Computed values

barium azide [P21/m, #11] by r2SCAN → bulk elastic modulus 39 GPa [measured: bulk modulus = 42 GPa]
Pd1 Rh1 Sn1 [Pnma, #62], (201) surface by r2SCAN → work function Φ 4.6 eV
B2 Fe1 Mn1 [Amm2, #38] by r2SCAN → net magnetization 1.1 μB/atom [measured: B2 Fe1 Mn1 (alloy, Pnma): saturation moment per atom = 0.6816 μB (magnetometry)]
ordered Hf0.75Zr0.25O2 [P2, #3], (120) surface by r2SCAN → surface formation energy 1.6 J m-2